First-principles data

According to r²SCAN+rVV10, an Ir_Pt center (next to 3 Ag and 9 Pt) in Ag2Pt3 in P-3m1 (1 in 21) has a near-Fermi-level density of states (DOS, window half-width ≈ 0.4 eV) of 0.761 states/eV per atom.

According to GAM, Al substituting for Ge (4-fold site) in Y2Co4GaGe3 in C222 (1 in 9) has a near-Fermi-level density of states (DOS, window half-width ≈ 0.4 eV) of 0.813 states/eV per atom.

At the r²SCAN level, B82-AlZr2 in P6_3/mmc shows a C33 of 200.4 GPa, a C44 of 63.97 GPa, a ν_VRH of 0.267, a longitudinal sound velocity vl (polycrystalline) of 5.749 km/s, a polycrystalline transverse sound velocity of 3.240 km/s and a ΘD (elastic) of 391.7 K.

According to HSE, a (11-20) slab of BiAgBa in P-6m2 (9.7 Å film) has a calculated min. direct gap of 0.377 eV.

At the r²SCAN+D3(BJ) level, the (110) surface of LaAuSn in F-43m (7.3 Å film) shows a surface formation energy of 1.28 J m⁻².

At the DD-PBE0 level, ordered Mg0.5Hg0.5Se0.25Te0.75 in Pm shows a calculated band gap of 1.18 eV.

According to r²SCAN, a Vac_La× center in SnLa2CaN in P4/mmm (30-atom cell) has a mean outward NN displacement Δr around the defect of 0.135 Å and a maximum displacement of a host atom from its unrelaxed position of 0.300 Å.

At the OFR2 level, RuNi2Cu in P4/mmm shows a near-Fermi-level density of states (DOS, window half-width ≈ 0.2 eV) of 1.205 states/eV per atom and an average vF of 2.459 10⁵ m/s.

At the r²SCAN+rVV10 level, FeAsO4 in P-1 shows a largest single-site spin moment (m_max) of 3.944 μB. As measured, FeAsO4 (P21/c) has an ordered moment of 4.01 μB (for Fe, 4.2 K, time-of-flight neutron powder diffraction).

According to HSE, a (100) slab of Ag3BaSb2 in C2/m (7.9 Å film) has a work function φ of 3.45 eV.

At the rev-vdW-DF2 level, a two-dimensional structure of ordered SnS0.5Se1.5 in P2/m (1 layer) shows a calculated min. direct gap of 0.824 eV.

At the r²SCAN level, a Fe_Si center in Ru2Si in Pnma (1 in 8) shows a near-Fermi-level density of states (DOS, window half-width ≈ 0.4 eV) of 0.741 states/eV per atom.